DFT results

3C-GaP was studied in PBE+D3(BJ), where its calculated E_gap equals 1.67 eV. When it is measured, the band gap is 2.26 eV (300 K).
Co1 Ni3 Si4 (Pm) was studied in DFT (PBEsol), where its electronic density of states near the Fermi level (within about 0.4 eV) equals 0.288 states/eV per atom.
A neutral Ti vacancy (6-fold site) in TiO2(B) (C2/m) (36-atom cell, O-rich) was studied in AM05 (remark: doubtful: it includes the strain energy of another functional's geometry), where its formation energy E_f equals 6.26 eV.
Within revPBE+D3(BJ), the (11-20) face of trigonal Mg3Bi2 (thickness t = 7.1 Å) (remark: doubtful) is found to have a work function φ of 3.86 eV.
Within PET-OMat-S (machine-learned potential), Al6 Co7 Ti1 (P4/mmm) is found to have a bulk modulus of 173 GPa.
Within DFT (PBE), the (010) surface of YInScAlN4 (Cm) (3.5 Å film) is found to have a mean nearest-neighbor separation of 1.928 Å, a film thickness t from the outermost nuclear positions of 2.369 Å and a minimum atomic pair distance r_min of 1.794 Å.
The (0001) surface of MnCo2 (P-3m1) (11.9 Å film) was studied in DFT-LDA (remark: doubtful: it includes the strain energy of another functional's geometry), where its surface energy equals 2.75 J/m².
A neutral Cu-on-Ni antisite in NiCuSb2 (P-3m1) (36-atom cell) was studied in vdW-DF-cx, where its electronic density of states near the Fermi level (within about 0.4 eV) equals 0.394 states/eV per atom.
A Cd atom occupying an Al lattice site (Cd_Al) in zinc-blende AlP (F-43m) (1 in every 16 substituted) was studied in DFT (PBEsol), where its length of lattice vector a equals 5.491 Å, its doped-site bond distance d_avg, averaged over the 4 nearest neighbours equals 2.509 Å and its per-atom volume change ΔV/V_0 equals 1.111 %.
YInAl2O6 (R32) was studied in DFT (PBE), where its atomic volume equals 10.4 Å³/atom.
Within rev-vdW-DF2, Al1 Ga1 In2 N8 Sc4 (Fmm2) (remark: doubtful) is found to have an orientationally averaged effective hole mass (harmonic average) of 0.587 m₀.
The (010) face of Ni1 Pd1 Si2 (Pmc21) (thickness t = 5.9 Å) was studied in DFT (PBEsol), where its work function φ equals 4.22 eV.
Ge1 Mg2 N4 Sn1 (Pc) was studied in DFT (PBEsol), where its bulk modulus equals 139 GPa.
Li1 Na1 Nb1 O6 Ta1 (R3) was studied in DFT (PBE), where its polycrystalline transverse sound velocity equals 3.150 km s⁻¹ and its Debye characteristic temperature from elastic data equals 459.8 K.
Neutral antisite Hf on the Zr sublattice (Hf_Zr) (site 1 of 2) in Hf1 O8 Zr3 (Pmm2) (24-atom supercell) was studied in PBE0@PBE, where its calculated largest energy gap near the Fermi level equals 6.922 eV and its calculated energy gap between occupied and unoccupied states equals 6.922 eV.
The (001) face of C54 TiSi2 (Fddd) (thickness t = 8.5 Å) was studied in DFT (PBEsol), where its electronic density of states near the Fermi level (within about 0.2 eV) equals 0.731 states/eV per atom.